Computed values

Compound & Symmetry & System & measured & Method & Remark & Result \\
\hline
TiTa$_{5}$Al$_{2}$C$_{4}$ & P3m1, #156 & uniaxial strain ∥ [11$\bar{2}$0]: -0.8% & - & DFT (PBEsol) & - & electronic density of states near the Fermi level (within about 0.4 eV) 0.273 states/eV per atom \\
L12 Ni3Pt & Pm-3m & - & - & DFT (r2SCAN) & - & cell volume per atom 11.9 Å³/atom \\
Ti2PtAg & P4/mmm & - & - & DFT (PBEsol) & - & electronic density of states near the Fermi level (within about 0.2 eV) 1.230 states/eV per atom \\
alpha-NaAlH$_{4}$ & - & - & highest zone-centre phonon = 1762 cm⁻¹ (Raman) & DFT (PBEsol) & without LO-TO splitting & ω$_{max}$(Γ) 1749 cm-1 \\